1. BaNiGe (space group Pnma): r²SCAN+rVV10 V/N 24.7 Å³ per atom; vs measured: volume = 25.03 Å³/atom (293 K, diffraction)
2. Pt2AlBr7 (space group P-1): r²SCAN+D4 V/N 30.9 Å³ per atom
3. V2Co3Si (space group P63/mmc): DFT (r2SCAN) V/N 11.6 Å³ per atom
4. Mn2SiO5 (space group C2/c): DFT (r2SCAN) V/N 11.2 Å³ per atom
5. Rb2LiCoF6 (space group P-3m1): r²SCAN+U V/N 14.5 Å³ per atom
6. Li2HfF6 (space group P-31m): DFT (r2SCAN) V/N 10.9 Å³ per atom; vs measured: volume = 11.06 Å³/atom (293 K, diffraction)
7. NaAlS2 (space group Pmc21): HSEsol V/N 22.7 Å³ per atom
8. Li3Al2(PO4)3 (space group C2): DFT (r2SCAN) V/N 12.2 Å³ per atom
9. ZnInSnN3 (space group Cc): DFT (r2SCAN) V/N 14.2 Å³ per atom
10. RbCdCl3 (space group Pnma): r²SCAN+rVV10 V/N 26.6 Å³ per atom; vs measured: volume = 26.90 Å³/atom (diffraction)
11. VSbO5 (space group C2/c): DFT (r2SCAN) V/N 14.4 Å³ per atom
12. Si2O3(SO4) (space group C2): r²SCAN0 V/N 14.2 Å³ per atom
13. NaMoNF3 (space group Cc): DFT (r2SCAN) V/N 13.9 Å³ per atom
14. Pb2NiIrO6 (space group C2/m): DFT (r2SCAN) V/N 12.3 Å³ per atom
15. Ba2La2Co4O11 (space group P4/mmm): DFT (r2SCAN) V/N 12.6 Å³ per atom
16. Co5Se4I2 (space group P-4m2): r²SCAN+rVV10 V/N 24.2 Å³ per atom
17. Li3Sc(BO3)2 (space group P21/c): r²SCAN+rVV10 V/N 9.5 Å³ per atom; vs measured: volume = 9.69 Å³/atom (293 K, diffraction)
18. Li5SmZn2 (space group P4/mmm): DFT (r2SCAN) V/N 20.1 Å³ per atom
19. Bi2MnO3F3 (space group Pc): r²SCAN+rVV10 V/N 13.3 Å³ per atom
20. ScIrS3 (space group Pnma): DFT (r2SCAN) V/N 17.4 Å³ per atom
21. RbK(BF4)2 (space group R-3m): DFT (r2SCAN) V/N 14.4 Å³ per atom
22. CdI2-type ZrS2: DFT-PBE V/N 26.5 Å³ per atom
23. MgHfO3 (space group C2/m): PBE0 V/N 12.5 Å³ per atom
24. Cs2Fe(SO4)2 (space group C2/m): DFT (r2SCAN) V/N 17.9 Å³ per atom
25. BaBeSiO4 (space group F-43m): DFT (r2SCAN) V/N 14.4 Å³ per atom
26. BaSbO2(OH)3 (space group P-1): DFT-PBE V/N 12.8 Å³ per atom
27. NaVO2 (space group I41/amd): r²SCAN+U V/N 10.4 Å³ per atom
28. Ca(OH)2·H2O (space group Pm): DFT (r2SCAN) V/N 8.7 Å³ per atom
29. LiBePO4 (space group Pc): hybrid DFT (HSE06) V/N 9.9 Å³ per atom
30. KCrVO6 (space group P21): r²SCAN+U V/N 20.1 Å³ per atom
31. LiSrPdH3 (space group P63/mmc): DFT (r2SCAN) V/N 13.1 Å³ per atom
32. CaB2O4 (space group I-4): DFT-PBE V/N 9.7 Å³ per atom; vs measured: CaB2O4 (Pccn): volume = 10.35 Å³/atom (diffraction)